Compound & Symmetry & System & Method & Remark & Volume [Å3/atom] & observed \\
\hline
La$_{2}$PbTiO$_{6}$ & P4/mmm & - & r²SCAN & - & 14.4 & - \\
W$_{5}$S$_{6}$Se$_{4}$ & Cm & -0.8% (001) biaxial strain & PET-OMat-S+D3(BJ) (machine-learned potential) & - & 18.4 & - \\
Si2CO6 & C2 & -1% uniaxial strain along [010] & PBE & - & 10.6 & - \\
SiSn & P3m1 & - & WC & - & 26.9 & - \\
Fe$_{3}$RhN & Pm$\bar{3}$m & -0.8% (111) biaxial strain & LDA & - & 10.1 & - \\
SbAlNP & R3m & - & LDA & - & 16.2 & - \\
Zn$_{6}$As$_{3}$P & R$\bar{3}$m & - & PBEsol & - & 19.4 & - \\
AlC$_{2}$N & P222$_{1}$ & - & PBEsol & - & 8.1 & - \\
MnNi2Ge2 & Cmcm & -3% biaxial strain in the (100) plane & LDA & doubtful & 12.3 & - \\
TiTaVSi$_{6}$ & P2 & +2% [010] uniaxial strain & r²SCAN & - & 13.9 & - \\
wurtzite ZnTe & P6$_{3}$mc & - & PBE & - & 30.3 & volume = 27.59 Å³/atom (diffraction) \\
PdPt$_{3}$Te$_{4}$ & Cm & - & LDA & - & 22.1 & - \\
In$_{2}$GaAl$_{3}$N$_{6}$ & P31m & P31m chemical order, 67% hetero-pairs & PBE & - & 12.5 & - \\
Ge2BiGaS5 & P3m1 & at 3 GPa & LDA & - & 18.9 & - \\
wurtzite ZnS & P63mc & +2.4% uniaxial strain along [11-20] & PBEsol & - & 19.4 & unstrained ZnS (P63mc): volume = 19.81 Å³/atom (diffraction) \\
w-InN & - & - & PET-OMat-S+D3(BJ) (machine-learned potential) & - & 15.7 & volume = 15.39 Å³/atom (diffraction) \\
Cu2CdSnO4 & P-31m & - & PBEsol & - & 13.8 & - \\
Hf$_{2}$TiS$_{3}$Se$_{3}$ & Cm & -0.75% (001) biaxial strain & r²SCAN+D3(BJ) & - & 22.4 & - \\
Sc2InAl2N5 & R-3m & - & PET-MAD-S 1.6 (machine-learned potential) & - & 10.3 & - \\
EuPdRhGe$_{2}$ & P4/nmm & - & PBE+U & - & 19.4 & - \\
Mo$_{4}$S$_{4}$SeTe$_{3}$ & Pm & +0.5% (001) biaxial strain & PBE+D3(BJ) & - & 20.7 & - \\
SiC & P3m1 & +1% [0001] uniaxial strain & EDIP (force field) & - & 10.4 & unstrained SiC (24-layer polytype, R3m): volume = 10.37 Å³/atom (diffraction) \\
CrSi$_{2}$ & Fm$\bar{3}$m & - & PW91 & - & 15.2 & CrSi2 (P6422): volume = 12.02 Å³/atom (diffraction) \\
BaPbRu$_{2}$O$_{6}$ & Imm2 & - & MACE-MPA-0 (machine-learned potential) & - & 13.2 & - \\